Computed values

PBE+D3 gives GeSi$_{3}$O$_{8}$ (P312, No. 149) (ordering with P312 symmetry, 50% of pairs unlike) (remark: doubtful: it includes the strain energy of another functional's geometry) an energy relative to the P3 order of 0.074 meV/atom.
r2SCAN+rVV10 predicts that PdPtSi$_{2}$ (P2$_{1}$/m, No. 11) (under biaxial strain of -1% in the (001) plane) has a density of states within about 0.2 eV of the Fermi level of 0.224 states/eV per atom.
DFT (PBEsol) gives 4H-SiC (+2% biaxial (11$\bar{2}$0) strain at constant perpendicular cell length) a lowest optical phonon at the zone centre (negative if imaginary) of 187.0 cm⁻¹, a mean electronic relative permittivity of 7.330 and a long-wavelength refractive index (mean over directions) of 2.708. Experiment gives unstrained SiC (4-layer polytype, P63mc) an electronic permittivity of 6.78 (along c, fit to measured refractive indices). Experiment gives unstrained SiC (4H, P63mc) a refractive index of 2.7.
WC gives a 2D form of NiFeBr$_{4}$ (remark: doubtful) a work function of 5.20 eV.
DFT (PBE) predicts that Hg$_{2}$SSe (R$\bar{3}$m, No. 166) has a volume of 23.1 Å³/atom.
DFT (PBEsol) gives B2 WMo (Pm-3m) (started as CsCl type) a bulk modulus of 301 GPa.
DFT (r2SCAN) predicts that SiO$_{2}$ (P6$_{5}$22, No. 179) (uniaxial strain ε = +1.5% along [0001]) has a volume of 18.1 Å³/atom. As measured, unstrained SiO2 (P3221) has a volume of 12.55 Å³/atom (diffraction).
DFT (PBE) predicts that SnHf$_{3}$O$_{8}$ (P$\bar{4}$3m, No. 215) has a volume of 11.2 Å³/atom.
PBE0@PBE gives MoWTe$_{4}$ (P$\bar{6}$m2, No. 187) (under biaxial strain of -0.75% in the (0001) plane) a theoretical band gap of 1.82 eV.
DFT (r2SCAN) predicts that Al$_{2}$BiLaO$_{6}$ (I$\bar{4}$2m, No. 121) (uniaxial strain ε = -0.5% along [001]) has a mean electron effective mass of 0.31 m_e.
LAK gives Ni$_{2}$Pt$_{2}$GeSi$_{3}$ (Pm, No. 6) (under biaxial strain of +2% in the (010) plane) a density of states within about 0.2 eV of the Fermi level of 0.339 states/eV per atom.
BLYP predicts that In2GaAlN4 (Cm) (+2.25% [100] uniaxial strain, lateral dimensions fixed) has a hole mass (harmonic mean over directions) of 0.283 m_e.
PBE+U gives V$_{2}$Ag$_{2}$Na$_{3}$F$_{13}$ (C2/m, No. 12) a theoretical gap between filled and empty bands at the mesh's k-points, which can be wider than the band gap (0 if under 0.1 eV) of 0.74 eV.
CHGNet 0.3.0 (machine-learned potential) predicts that RuBiO$_{3}$ (R3c, No. 161) (remark: doubtful: it relaxed to a cell whose proportions differ from the given one's by over 8%; without LO-TO splitting) has a highest zone-center phonon frequency of 622 cm-1.
DFT (PBEsol) gives Ni2AuSb (Fm-3m) a density of 12.47 g/cm³, a mean distance to the nearest neighbour of 2.662 Å, a lattice constant a of 6.148 Å and a mean distance from the Sb site to its 8 nearest neighbours of 2.662 Å.
DFT (PBEsol) predicts that a 2D form of TaTe$_{2}$ has a mean distance to the nearest neighbour of 2.777 Å, a height between the outermost atoms of 3.676 Å, a lattice constant a of 3.605 Å and a mean distance from the Te site to its 3 nearest neighbours of 2.777 Å.
PBE0@PBE gives CdBaSe$_{2}$ (R$\bar{3}$m, No. 166) (at 6 GPa) a theoretical band gap of 2.91 eV.
revPBE gives AlGaP2 (F-43m) (remark: doubtful: it includes the strain energy of another functional's geometry) a formation energy of -0.53 eV/atom.
DFT (PBE) predicts that Zn$_{5}$CdS$_{5}$Se (P3m1, No. 156) has a lattice constant a of 3.934 Å, a lattice constant c of 19.41 Å, a density of 4.332 g/cm³, a mean distance to the nearest neighbour of 2.381 Å, a shortest distance from Se to its first shell of neighbours of 2.445 Å and a longest distance from Se to its first shell of neighbours of 2.477 Å.
DFT (LDA) gives SnSi$_{4}$Ge$_{5}$ (Cm, No. 8) a hole mass (harmonic mean over directions) of 0.141 m_e.
DFT (PBEsol) gives AlInSc$_{3}$N$_{5}$ (Cm, No. 8) (remark: without LO-TO splitting) a highest zone-center phonon frequency of 639 cm-1.
DFT (r2SCAN) predicts that AlNb$_{6}$SiC$_{4}$ (P$\bar{6}$m2, No. 187) has a density of states within about 0.4 eV of the Fermi level of 0.363 states/eV per atom.
PW91 predicts that Al$_{2}$GaScN$_{4}$ (Cm, No. 8) has a theoretical smallest direct gap of 3.162 eV.
GFN1-xTB (tight binding) gives In7P6As (R3m) a volume of 26.8 Å³/atom.
DFT (PBEsol) gives MgCd$_{2}$Se$_{3}$ (P3m1, No. 156) a mean electron effective mass of 0.10 m_e.
DFT (r2SCAN) gives ZnCd$_{2}$Se$_{3}$ (Imm2, No. 44) (using the Cd$_{2}$ZnS$_{3}$ cell parameters) a mean electron effective mass of 0.12 m_e.
PBE+D3(BJ) gives GaS (R$\bar{3}$m, No. 166) (+2.4% biaxial (0001) strain at constant perpendicular cell length) a lowest optical phonon at the zone centre (negative if imaginary) of 69.95 cm⁻¹.
MACE-MPA-0 (machine-learned potential) gives FeCrB7C (Pm) a formation energy of -0.12 eV/atom.
PET-MAD-S 1.6+D3(BJ) (machine-learned potential) predicts that AlBNSb (P$\bar{6}$m2, No. 187) has an elastic constant C44 of 10.90 GPa and a Poisson's ratio (Hill average) of 0.263.
DFT (PBE) predicts that Hf3ZrS8 (Pmm2) (remark: doubtful: it includes the strain energy of another functional's geometry) has a formation energy of -1.37 eV/atom.
SevenNet-0 (machine-learned potential) predicts that PbSnBa$_{2}$O$_{6}$ (P4/mmm, No. 123) has an elastic constant C44 of 63.06 GPa.
TPSS gives SrSnS3 (Amm2) (at 4.5 GPa) a density of states within about 0.2 eV of the Fermi level of 0.199 states/eV per atom.